First-principles data

Calculations on Mn2FeI6 (space group C2/m) with r²SCAN+U+rVV10 yield an in-plane m<sub>e</sub>* of 11 m_0, a m<sub>e</sub>* (DOS) of 7.5 m_0, a conduction-band effective DOS at 300 K of 5.2e+20 per cm³, a spacing of the two lowest conduction bands in the spin channel of the CBM of 0.11 eV, a hole mass of 1.9 m_0 and a m<sub>h</sub>* (∥ layers) of 1.5 m_0.
With r²SCAN+rVV10, we obtain for Sn<sub>3</sub>GeSe<sub>4</sub> (space group Pm, #6) an in-plane m<sub>e</sub>* of 0.23 m_0, a m<sub>e</sub>* (DOS) of 0.51 m_0, a conduction-band effective DOS at 300 K of 9.2e+18 per cm³, an energy separation to the next conduction band of 0.56 eV, a hole mass of 0.36 m_0 and a m<sub>h</sub>* (∥ layers) of 0.26 m_0.
With r²SCAN+rVV10, we obtain for RhAt<sub>3</sub> (space group C2/m, #12) an in-plane m<sub>e</sub>* of 1.1 m_0, a m<sub>e</sub>* (DOS) of 1.2 m_0, a conduction-band effective DOS at 300 K of 3.4e+19 per cm³, an energy separation to the next conduction band of 0.11 eV, a hole mass of 1.9 m_0 and a m<sub>h</sub>* (∥ layers) of 2.3 m_0.
With r²SCAN+rVV10, we obtain for CuSbTe2 (space group Pnma) an in-plane m<sub>e</sub>* of 0.31 m_0, a m<sub>e</sub>* (DOS) of 0.93 m_0, a conduction-band effective DOS at 300 K of 2.2e+19 per cm³, an energy separation to the next conduction band of 0.00 eV, a hole mass of 0.96 m_0 and a m<sub>h</sub>* (∥ layers) of 0.93 m_0.
With r²SCAN+rVV10, we obtain for pertechnetyl fluoride (space group P2<sub>1</sub>/c, #14) an in-plane m<sub>e</sub>* of 4.6 m_0, a m<sub>e</sub>* (DOS) of 6.4 m_0, a conduction-band effective DOS at 300 K of 4.1e+20 per cm³, an energy separation to the next conduction band of 0.00 eV, a hole mass of 5.9 m_0 and a m<sub>h</sub>* (∥ layers) of 5.7 m_0.
Calculations on CsNH<sub>4</sub>O (space group C2/m, #12) with r²SCAN+rVV10 yield an in-plane m<sub>e</sub>* of 0.48 m_0, a m<sub>e</sub>* (DOS) of 0.45 m_0, a conduction-band effective DOS at 300 K of 7.5e+18 per cm³, an energy separation to the next conduction band of 1.94 eV, a hole mass of 10 m_0 and a m<sub>h</sub>* (∥ layers) of 9.6 m_0.
With r²SCAN+rVV10, we obtain for 2MC-Sb<sub>5</sub>O<sub>7</sub>I an in-plane m<sub>e</sub>* of 1.0 m_0, a m<sub>e</sub>* (DOS) of 2.5 m_0, a conduction-band effective DOS at 300 K of 1e+20 per cm³, an energy separation to the next conduction band of 0.00 eV, a hole mass of 1.6 m_0 and a m<sub>h</sub>* (∥ layers) of 8.0 m_0.
Calculations on iridium diselenide (space group P-1, #2) with r²SCAN+rVV10 yield an in-plane m<sub>e</sub>* of 1.3 m_0, a m<sub>e</sub>* (DOS) of 3.4 m_0, a conduction-band effective DOS at 300 K of 1.6e+20 per cm³, an energy separation to the next conduction band of 0.23 eV, a hole mass of 0.51 m_0 and a m<sub>h</sub>* (∥ layers) of 0.46 m_0.
Calculations on LaHP<sub>2</sub>O<sub>7</sub>·3H<sub>2</sub>O (space group Aea2, #41) with r²SCAN+rVV10 yield an in-plane m<sub>e</sub>* of 12 m_0, a m<sub>e</sub>* (DOS) of 4.9 m_0, a conduction-band effective DOS at 300 K of 2.7e+20 per cm³, an energy separation to the next conduction band of 0.00 eV, a hole mass of 2.8 m_0 and a m<sub>h</sub>* (∥ layers) of 1.9 m_0.
With r²SCAN+rVV10, we obtain for germanium diphosphide (space group Pbam, #55) an in-plane m<sub>e</sub>* of 0.25 m_0, a m<sub>e</sub>* (DOS) of 0.97 m_0, a conduction-band effective DOS at 300 K of 2.4e+19 per cm³, an energy separation to the next conduction band of 0.00 eV, a hole mass of 0.62 m_0 and a m<sub>h</sub>* (∥ layers) of 0.57 m_0.
With r²SCAN+rVV10, we obtain for NaScGe₂Cl₈ (space group P-1, No. 2) an in-plane m<sub>e</sub>* of 2.0 m_0, a m<sub>e</sub>* (DOS) of 2.9 m_0, a conduction-band effective DOS at 300 K of 1.3e+20 per cm³, an energy separation to the next conduction band of 0.12 eV, a hole mass of 1.5 m_0 and a m<sub>h</sub>* (∥ layers) of 2.0 m_0.
With r²SCAN+rVV10, we obtain for AgBr<sub>2</sub>Cl<sub>5</sub> (space group P1, #1) an in-plane m<sub>e</sub>* of 0.74 m_0, a m<sub>e</sub>* (DOS) of 3.4 m_0, a conduction-band effective DOS at 300 K of 1.6e+20 per cm³, an energy separation to the next conduction band of 0.28 eV, a hole mass of 2.1 m_0 and a m<sub>h</sub>* (∥ layers) of 2.4 m_0.
Calculations on orthorhombic GeS (space group Pnma) with r²SCAN+rVV10 yield an in-plane m<sub>e</sub>* of 0.85 m_0, a m<sub>e</sub>* (DOS) of 0.77 m_0, a conduction-band effective DOS at 300 K of 1.7e+19 per cm³, an energy separation to the next conduction band of 0.00 eV, a hole mass of 1.0 m_0 and a m<sub>h</sub>* (∥ layers) of 1.6 m_0. In the lab, it shows a hole mass of 1.59 m_e (orthorhombic layered, along b, 77 K, ARPES).
With r²SCAN+rVV10, we obtain for CuAgBr<sub>6</sub> (space group P-1, #2) an in-plane m<sub>e</sub>* of 1.0 m_0, a m<sub>e</sub>* (DOS) of 4.4 m_0, a conduction-band effective DOS at 300 K of 2.3e+20 per cm³, a spacing of the two lowest conduction bands in the spin channel of the CBM of 0.34 eV, a hole mass of 1.3 m_0 and a m<sub>h</sub>* (∥ layers) of 0.96 m_0.
With r²SCAN+rVV10, we obtain for C<sub>14</sub>H<sub>8</sub>N<sub>6</sub>Ni<sub>2</sub> (space group C2/c, #15) an in-plane m<sub>e</sub>* of 2.4 m_0, a m<sub>e</sub>* (DOS) of 2.6 m_0, a conduction-band effective DOS at 300 K of 1.1e+20 per cm³, a spacing of the two lowest conduction bands in the spin channel of the CBM of 0.05 eV, an E<sub>CBM</sub>(opposite spin) − E<sub>CBM</sub> of 0.04 eV and a hole mass of 39 m_0.
With r²SCAN+rVV10, we obtain for AcI<sub>2</sub>Br (space group Cmcm, #63) an in-plane m<sub>e</sub>* of 1.0 m_0, a m<sub>e</sub>* (DOS) of 0.98 m_0, a conduction-band effective DOS at 300 K of 2.4e+19 per cm³, an energy separation to the next conduction band of 0.21 eV, a hole mass of 0.95 m_0 and a m<sub>h</sub>* (∥ layers) of 0.69 m_0.
Calculations on CsN2H5S2O6 (space group P212121) with r²SCAN+rVV10 yield an in-plane m<sub>e</sub>* of 0.52 m_0, a m<sub>e</sub>* (DOS) of 0.55 m_0, a conduction-band effective DOS at 300 K of 1e+19 per cm³, an energy separation to the next conduction band of 0.01 eV, a hole mass of 9.2 m_0 and a m<sub>h</sub>* (∥ layers) of 6.2 m_0.
With r²SCAN+rVV10, we obtain for ZnC<sub>4</sub>N<sub>4</sub>H<sub>2</sub>S<sub>6</sub> (space group Pbcn, #60) an in-plane m<sub>e</sub>* of 2.2 m_0, a m<sub>e</sub>* (DOS) of 2.2 m_0, a conduction-band effective DOS at 300 K of 8.1e+19 per cm³, an energy separation to the next conduction band of 0.00 eV, a hole mass of 8.7 m_0 and a m<sub>h</sub>* (∥ layers) of 6.0 m_0.
With r²SCAN+rVV10, we obtain for PoS (space group P1) an in-plane m<sub>e</sub>* of 0.49 m_0, a m<sub>e</sub>* (DOS) of 0.48 m_0, a conduction-band effective DOS at 300 K of 8.3e+18 per cm³, an energy separation to the next conduction band of 0.41 eV, a hole mass of 0.31 m_0 and a m<sub>h</sub>* (∥ layers) of 0.23 m_0.
Calculations on CuHgSCl (space group Pmma) with r²SCAN+rVV10 yield an in-plane m<sub>e</sub>* of 0.41 m_0, a m<sub>e</sub>* (DOS) of 0.39 m_0, a conduction-band effective DOS at 300 K of 6.2e+18 per cm³, an energy separation to the next conduction band of 0.70 eV, a hole mass of 1.1 m_0 and a m<sub>h</sub>* (∥ layers) of 0.76 m_0.
With r²SCAN+U+rVV10, we obtain for VTlBr<sub>4</sub> (space group C2/m, #12) an in-plane m<sub>e</sub>* of 1.6 m_0, a m<sub>e</sub>* (DOS) of 5.3 m_0, a conduction-band effective DOS at 300 K of 3e+20 per cm³, a spacing of the two lowest conduction bands in the spin channel of the CBM of 1.30 eV, an E<sub>CBM</sub>(opposite spin) − E<sub>CBM</sub> of 1.48 eV and a hole mass of 2.7 m_0.
With r²SCAN+rVV10, we obtain for C9H4FeN2O4 (space group P21/c) an in-plane m<sub>e</sub>* of 9.6 m_0, a m<sub>e</sub>* (DOS) of 10 m_0, a conduction-band effective DOS at 300 K of 8.1e+20 per cm³, a spacing of the two lowest conduction bands in the spin channel of the CBM of 0.00 eV, a hole DOS effective mass of 21 m_0 and a N<sub>v</sub> at 300 K of 2.4e+21 per cm³.
With r²SCAN+rVV10, we obtain for HgPbBr<sub>4</sub> (space group C2/m, #12) an in-plane m<sub>e</sub>* of 0.49 m_0, a m<sub>e</sub>* (DOS) of 0.58 m_0, a conduction-band effective DOS at 300 K of 1.1e+19 per cm³, an energy separation to the next conduction band of 1.54 eV, a hole mass of 1.4 m_0 and a m<sub>h</sub>* (∥ layers) of 1.3 m_0.
Calculations on ReHg<sub>2</sub>O<sub>5</sub> (space group P-1, #2) with r²SCAN+rVV10 yield an in-plane m<sub>e</sub>* of 0.42 m_0, a m<sub>e</sub>* (DOS) of 0.59 m_0, a conduction-band effective DOS at 300 K of 1.1e+19 per cm³, an energy separation to the next conduction band of 1.15 eV, a hole mass of 2.6 m_0 and a m<sub>h</sub>* (∥ layers) of 3.0 m_0.
Calculations on C<sub>4</sub>H<sub>13</sub>N<sub>3</sub>NiO<sub>6</sub>V<sub>2</sub> (space group P-1, #2) with r²SCAN+rVV10 yield an in-plane m<sub>e</sub>* of 10 m_0, a m<sub>e</sub>* (DOS) of 10 m_0, a conduction-band effective DOS at 300 K of 7.9e+20 per cm³, a spacing of the two lowest conduction bands in the spin channel of the CBM of 0.00 eV, an E<sub>CBM</sub>(opposite spin) − E<sub>CBM</sub> of 0.02 eV and a hole mass of 22 m_0.
With r²SCAN+rVV10, we obtain for AgBSe<sub>2</sub> (space group P-1, #2) an in-plane m<sub>e</sub>* of 0.45 m_0, a m<sub>e</sub>* (DOS) of 0.90 m_0, a conduction-band effective DOS at 300 K of 2.1e+19 per cm³, an energy separation to the next conduction band of 1.62 eV, a hole mass of 1.4 m_0 and a m<sub>h</sub>* (∥ layers) of 1.0 m_0.
Calculations on Zr<sub>2</sub>HgBr<sub>4</sub> (space group C2/m, #12) with r²SCAN+rVV10 yield an in-plane m<sub>e</sub>* of 0.65 m_0, a m<sub>e</sub>* (DOS) of 3.1 m_0, a conduction-band effective DOS at 300 K of 1.4e+20 per cm³, an energy separation to the next conduction band of 0.71 eV, a hole mass of 1.1 m_0 and a m<sub>h</sub>* (∥ layers) of 0.94 m_0.
With r²SCAN+U+rVV10, we obtain for WLiCl<sub>6</sub> (space group P1, #1) an in-plane m<sub>e</sub>* of 6.6 m_0, a m<sub>e</sub>* (DOS) of 3.3 m_0, a conduction-band effective DOS at 300 K of 1.5e+20 per cm³, a spacing of the two lowest conduction bands in the spin channel of the CBM of 0.01 eV, an E<sub>CBM</sub>(opposite spin) − E<sub>CBM</sub> of 0.17 eV and a hole mass of 12 m_0.
With r²SCAN+U+rVV10, we obtain for MgCrCl4 (space group C2/c) an in-plane m<sub>e</sub>* of 5.9 m_0, a m<sub>e</sub>* (DOS) of 9.7 m_0, a conduction-band effective DOS at 300 K of 7.6e+20 per cm³, a spacing of the two lowest conduction bands in the spin channel of the CBM of 0.00 eV, a hole mass of 8.4 m_0 and a m<sub>h</sub>* (∥ layers) of 5.7 m_0.
With r²SCAN+rVV10, we obtain for (NH4)2Mg3(SO4)3(OH)2·2H2O (space group Cmc21) an in-plane m<sub>e</sub>* of 0.51 m_0, a m<sub>e</sub>* (DOS) of 0.51 m_0, a conduction-band effective DOS at 300 K of 9.1e+18 per cm³, an energy separation to the next conduction band of 1.53 eV, a hole mass of 10 m_0 and a m<sub>h</sub>* (∥ layers) of 12 m_0.
With r²SCAN+rVV10, we obtain for ZrHfSe<sub>6</sub> (space group Pm, #6) an in-plane m<sub>e</sub>* of 0.27 m_0, a m<sub>e</sub>* (DOS) of 1.7 m_0, a conduction-band effective DOS at 300 K of 5.7e+19 per cm³, an energy separation to the next conduction band of 0.18 eV, a hole mass of 0.66 m_0 and a m<sub>h</sub>* (∥ layers) of 0.48 m_0.
With r²SCAN+rVV10, we obtain for KOH·4H<sub>2</sub>O (space group P2<sub>1</sub>/c, #14) an in-plane m<sub>e</sub>* of 0.52 m_0, a m<sub>e</sub>* (DOS) of 0.52 m_0, a conduction-band effective DOS at 300 K of 9.4e+18 per cm³, an energy separation to the next conduction band of 1.35 eV, a hole mass of 20 m_0 and a m<sub>h</sub>* (∥ layers) of 14 m_0.